Task: estimate the HSE06 hybrid DFT result for CuAg₄ [Immm, No. 71].
Answer: calculated band gap 0.0 eV

Task: estimate the SevenNet-l3i5 (machine-learned potential) result for Sc₅OsPd₄ [P4/mmm, No. 123] (remark: without LO-TO splitting).
Answer: top optical phonon 262 cm-1

Task: estimate the CHGNet 0.3.0 (machine-learned potential) result for LaMoN₃ [P2₁/m, No. 11] (+1% biaxial strain parallel to (001)).
Answer: volume 17 Å³/atom

Q: What does PBEsol+DMFT give for Ru₉Mo [P-6m2, No. 187]?
A: The calculated band gap is 0.0 eV.

Task: estimate the HISS+SOC result for Nb₈Ni₃Au [C2/m, No. 12].
Answer: density of states within about 0.4 eV of the Fermi level 0.555 states/eV per atom

Task: estimate the GGA-PBEsol result for Sc2InTe [P63/mmc] (on the lattice of Sc2InSe).
Answer: elastic constant C33 153.3 GPa, elastic constant C44 77.91 GPa, Poisson's ratio (Hill average) 0.328, longitudinal speed of sound in a polycrystal 4.999 km/s, transverse speed of sound in a polycrystal 2.528 km/s and elastic Debye temperature 301.9 K

Q: What does HSE06 hybrid DFT give for Mg2LaTaO6 [R-3] (at 5 GPa)?
A: The calculated smallest direct gap is 5.978 eV and the median energy of the optical transitions is 10.44 eV.

Task: estimate the GGA-PBEsol result for Zn₂LaBiO₆ [R-3, No. 148].
Answer: elastic constant C33 176.9 GPa, elastic constant C44 43.46 GPa, Poisson's ratio (Hill average) 0.343, longitudinal speed of sound in a polycrystal 5.331 km/s, transverse speed of sound in a polycrystal 2.604 km/s and elastic Debye temperature 359.9 K

Task: estimate the GGA-PBEsol result for CdIn2SiO6 [R3] (+4.5% uniaxial strain along [0001], other dimensions held).
Answer: energy relative to the unstrained cell 15.89 meV/atom and uniaxial stress, positive in tension 10.19 GPa

Q: What does GGA-PBEsol give for Fe₂PtNi₉ [P4/mmm, No. 123]?
A: The density of states within about 0.4 eV of the Fermi level is 1.083 states/eV per atom, the spin polarisation near the Fermi level is -49.44 % and the largest spin moment on one atom is 2.828 μB.

Q: What does r2SCAN+D3(BJ)-ATM give for C₃H₉ClSi [P2₁/m, No. 11] (P = 8 GPa)?
A: The hole mass (harmonic mean over directions) is 1.293 m_e.

Task: estimate the HSE06 hybrid DFT result for NaAs₃O₄I₂ [Amm2, No. 38].
Answer: calculated band gap 0.9 eV

Q: What does r2SCAN meta-GGA give for Ba2Lu2O5 [Ima2] (+0.75% biaxial strain in the (100) plane)?
A: The lattice constant a is 16.47 Å, the lattice constant b is 6.371 Å, the lattice constant c is 6.187 Å, the density is 7.211 g/cm³, the mean distance to the nearest neighbour is 2.260 Å and the shortest distance from Ba to its first shell of neighbours is 2.660 Å.

Task: estimate the r2SCAN meta-GGA result for Ti2Co3Al [P4/mmm] (-0.75% biaxial strain in the (001) plane).
Answer: net moment 0.4 μB/atom

Task: estimate the r2SCAN meta-GGA result for CrB-type NbB [Cmcm, No. 63] (ε_[100] = +2%, uniaxial).
Answer: volume 12 Å³/atom
In experiments on unstrained NbB (Cmcm), the volume is 11.39 Å³/atom (diffraction).

Q: What does r2SCAN meta-GGA give for TiVN₂ [R-3m, No. 166] (ε_[11-20] = -2.4%, uniaxial)?
A: The calculated band gap is 0.0 eV.

Q: What does r2SCAN meta-GGA give for Cd3Zn5Se4Te4 [R3m] (-2.25% uniaxial strain along [0001], other dimensions held)?
A: The energy relative to the unstrained cell is 4.711 meV/atom and the uniaxial stress, positive in tension is -2.260 GPa.

Q: What does DFT-LDA give for CuH [P63mc] (+2.4% biaxial strain in the (0001) plane, other dimensions held)?
A: The hole mass (harmonic mean over directions) is 0.441 m_e, the energy relative to the unstrained cell is 7.166 meV/atom and the mean in-plane stress, positive in tension is 6.379 GPa.

Task: estimate the DSH result for BaMg2Si2O7 [C2/c] (+4.5% biaxial strain in the (001) plane).
Answer: calculated band gap 8.4 eV

Q: What does LAK give for TlPbI₃ [Cmcm, No. 63] (ε_biax = +3.6% in the (001) plane, all other strains zero)?
A: The calculated smallest direct gap is 2.599 eV.
Experiment gives unstrained TlPbI3 (Cmcm) a band gap of 2.3 eV.

Task: estimate the MACE-MPA-0 (machine-learned potential) result for KScNb₂O₆ [I-42m, No. 121].
Answer: energy of formation -2.6 eV/atom

Q: What does r2SCAN meta-GGA give for β-UCdO₄ (ε_[001] = +1.6%, uniaxial)?
A: The static permittivity is 15.

Task: estimate the SevenNet-0 (machine-learned potential) result for HfFeIr₆ [Fm-3m, No. 225] (remark: not the ground state).
Answer: shear modulus (Hill average) 77.82 GPa, Young's modulus (Hill average) 215.3 GPa, elastic constant C11 376.8 GPa, elastic constant C12 271.9 GPa, elastic constant C44 101.4 GPa and Poisson's ratio (Hill average) 0.383

Task: estimate the DFT-LDA result for ordered Zr₀.₅Ti₀.₅Te₂ [P2/m, No. 10].
Answer: volume 26 Å³/atom